Computed values

We ran PBE+D3(BJ) on monoclinic ordered Hf0.5Zr0.5Br4 [P2, no. 3] and found that its average volume per atom is 32.2 Å³/atom.
We ran GFN1-xTB (tight binding) on monoclinic ordered Ga0.75Al0.25N [Pm, no. 6] and found that its average volume per atom is 12.8 Å³/atom.
When cubic Pd-Pt compound PdPt3 [Pm-3m, no. 221] is calculated with DFT (PBEsol), the average volume per atom is 14.9 Å³/atom.
Experiment gives CsICl2 (R-3m) a volume of 35.27 Å³/atom (diffraction). When CsICl2 [R-3m] is calculated with DFT-LDA, the average volume per atom is 31.4 Å³/atom.
When monoclinic In2Al3As4Sb [Cm, no. 8] is calculated with PET-OMAD-S (machine-learned potential), the average volume per atom is 26.1 Å³/atom.
When Fe2P-type Pd2Ge is calculated with r2SCAN meta-GGA, the average volume per atom is 15.1 Å³/atom.
When Ca2TiSnO6 [P4/mmm] is calculated with DFT (PBEsol), the average volume per atom is 12.2 Å³/atom.
We ran PW91 on trigonal InBN2 [P3m1, no. 156] and found that its average volume per atom is 10.9 Å³/atom.
We ran MACE-MPA-0 (machine-learned potential) on orthorhombic palladium nickel germanide (PdNiGe2) [Pmn2_1, no. 31] and found that its average volume per atom is 15.2 Å³/atom.
We ran DFT (PBE) on tetragonal calcium vanadium tantalum oxide (Ca2VTaO6) [P4/mmm, no. 123] and found that its average volume per atom is 12.3 Å³/atom.
When rhombohedral titanium gallium oxide (Ti3GaO6) [R3, no. 146] is calculated with DFT (PBEsol), the average volume per atom is 10.2 Å³/atom.
When trigonal ordered Ga0.75Al0.25As [P3m1, no. 156] is calculated with CHGNet 0.3.0+D3(BJ) (machine-learned potential), the average volume per atom is 22.5 Å³/atom.
When YMn6SnGe5 [P-6m2] is calculated with DFT (PBE), the average volume per atom is 15.1 Å³/atom.
We ran rev-vdW-DF2 on tetragonal magnesium tin oxide (MgSn3O4) [I4mm, no. 107] and found that its average volume per atom is 17.5 Å³/atom.
We ran MACE-MPA-0 (machine-learned potential) on monoclinic Mg-In-Al compound MgInAl10 [C2/m, no. 12] and found that its average volume per atom is 17.6 Å³/atom.
When cubic VFeSb is calculated with r2SCAN meta-GGA, the average volume per atom is 15.9 Å³/atom.
When monoclinic PtPdGeSi [P2_1/m, no. 11] is calculated with PET-MAD-S 1.6 (machine-learned potential), the average volume per atom is 15.7 Å³/atom.
When GaAl2N3 [Cm] is calculated with DFT (PBEsol), the average volume per atom is 10.8 Å³/atom.
We ran DFT (PBE) on cubic Ta-W compound TaW [Pm-3m, no. 221] and found that its average volume per atom is 17.0 Å³/atom.
When Si4Ge3C [P-43m] is calculated with GFN1-xTB (tight binding), the average volume per atom is 19.5 Å³/atom.
We ran SevenNet-l3i5 (machine-learned potential) on orthorhombic indium gallium arsenide (In2GaAs3) [Imm2, no. 44] and found that its average volume per atom is 27.6 Å³/atom.
We ran rigid-ion Morse (force field) on trigonal magnesium zinc oxide (Mg2ZnO3) [P-3m1, no. 164] and found that its average volume per atom is 9.4 Å³/atom.
We ran DFT (PBEsol) on FeB-type TiSi and found that its average volume per atom is 14.5 Å³/atom.
We ran r2SCAN meta-GGA on BC2N [Pmm2] and found that its average volume per atom is 5.9 Å³/atom.